DFT results

* hexagonal cesium magnesium chloride [P6_3/mmc, #194], (0001)-plane biaxial strain: -3.6%: HSE06@PBE calculated smallest direct gap 6.646 eV [experimental value: unstrained CsMgCl3 (P63/mmc): band gap 8.5 eV]
* Mg2SnBr6, sheet, -1.5% biaxial strain in its plane: LDA calculated energy gap 2.8 eV
* monoclinic Mg4GdZn8 [C2/m, #12]: PBE+U cell volume per atom 18 Å3/atom
* hexagonal MoReSe4 [P-6m2, #187]: vdW-DF (remark: doubtful: it includes the strain energy of another functional's geometry) formation energy per atom -0.3 eV/atom
* trigonal ordered W0.5Mo0.5Se1.5Te0.5 [P3m1, #156], (0001)-plane biaxial strain: -0.8%: rev-vdW-DF2 min. optical phonon freq. at Γ (imag. as negative) 25.02 cm^-1
* 14H-silicon carbide [P3m1, #156], (10-10)-plane biaxial strain: +1%: GFN1-xTB (tight binding) orientationally averaged effective hole mass (harmonic average) 1.032 m0 [experimental value: unstrained SiC (6H, P63mc): hole mass 1 m_e]
* monoclinic Cd6HgSeTe6 [Cm, #8]: PET-OMAD-S (machine-learned potential) min. optical phonon freq. at Γ (imag. as negative) 20.64 cm^-1
* trigonal AuCu5I6 [P3m1, #156]: GFN1-xTB (tight binding) cell volume per atom 31 Å3/atom